compound & space group & functional & mean atomic volume [Å^3/atom] & experimental value \\
\hline
trirutile Ta$_2$CuO$_6$ & - & r2SCAN+U+rVV10 & 11.3 & - \\
SnN$_2$ & Pa$\bar{3}$ & r2SCAN & 11.0 & - \\
Ba2BiVO6 & Cmc21 & r2SCANh & 18.8 & - \\
KNaLi4Sb2 & R-3m & r2SCAN+rVV10 & 22.5 & - \\
Bi$_2$PbS$_4$ & P$\bar{6}$ & r2SCAN+rVV10 & 25.5 & Bi2PbS4 (Pnma): volume = 25.03 Å³/atom (diffraction) \\
Sn$_3$Au$_7$Y$_3$ & P6$_3$/m & r2SCAN & 21.3 & volume = 20.77 Å³/atom (293 K, diffraction) \\
Ca$_2$SeS & P$\bar{4}$m2 & r2SCAN+rVV10 & 32.7 & - \\
Zr10ON10 & P1 & r2SCAN & 12.4 & - \\
PtInSn & F-43m & r2SCAN & 22.1 & - \\
Hf$_6$Sc$_2$Ba$_9$O$_{23}$F$_2$ & I4/mmm & r2SCAN & 15.0 & - \\
Zr$_3$K$_4$Se$_6$ & R$\bar{3}$m & r2SCAN+rVV10 & 27.4 & - \\
Rb$_8$Zn$_8$Mo$_{12}$O$_{49}$ & P1 & r2SCAN & 15.8 & - \\